Compound & Space group & Case & Theory & Remark & Atomic volume [A^3/atom] & measured \\
\hline
RuCuCo & No. 156 & - & MACE-MPA-0 (machine-learned potential) & - & 12.5 & - \\
Mg₂CdBiCl₃ & No. 123 & - & PBE & - & 26.3 & - \\
Ga₂AlSb₂As & No. 156 & - & PET-OMAD-S (machine-learned potential) & - & 26.7 & - \\
Hf4Nb & P-3m1 & at 1.5 GPa & LDA & - & 20.1 & - \\
BaBi2HfO6 & R32 & at 6 GPa & PBEsol & - & 15.5 & - \\
Pb2ScTaS6 & C2/m & - & PBE & - & 23.2 & - \\
SnSi₃C₂Ge₂ & No. 156 & - & GFN1-xTB (tight binding) & - & 17.5 & - \\
B2 MnPd & - & - & SCAN & not the ground state & 15.0 & volume = 15.63 Å³/atom (diffraction) \\